DFT results

formula, space group, case, theory, remark, net magnetization [μ_B/atom], observed
cubic SnCo₂Mn, #225, (111) in-plane biaxial strain of +0.5%, DFT (r2SCAN), -, 1.31, "unstrained SnCo2Mn (Fm-3m): saturation moment per atom = 1.225 μB (polycrystal, 4.2 K, magnetisation at 70 kOe)"
rhombohedral InRuF₆, #166, -, MGGAC, not the ground state, 0.38, -
rhombohedral FeK₂Se₂O₆, #166, -, PBEsol+SOC, -, 0.36, -
Cu2ZnVS4, I-42m, on the lattice of Cu2ZnSnS4, hybrid DFT (HSE06), -, 0.12, -
cubic MnNi₂Sb, #221, "(001)-plane biaxial strain: -3.6%, cell clamped out of plane", DFT (PBEsol), -, 1.02, "unstrained MnNi2Sb (L2_1, Fm-3m): saturation moment per atom = 0.88 μB"
YCr2AlO6, R3, -, WC, -, 0.60, -
tetragonal Al₆MnLa, #123, ferromagnetic (110) sheets with alternating magnetization, DFT (r2SCAN), -, 0.00, -
cubic VMnBa₂O₆, #225, under 10 GPa, PBEsol+SOC, -, 0.21, -
trigonal CoCl₂ (cobalt chloride), #164, -, SCAN+rVV10, -, 1.00, -
tetragonal VBe₁₂, #139, -, DFT (PBEsol), -, 0.03, -
tetragonal GaFe₅Ge₂, #139, -, DFT (LDA), -, 0.36, -
orthorhombic Co₆CrW, #25, -, DFT (r2SCAN), doubtful, 0.53, -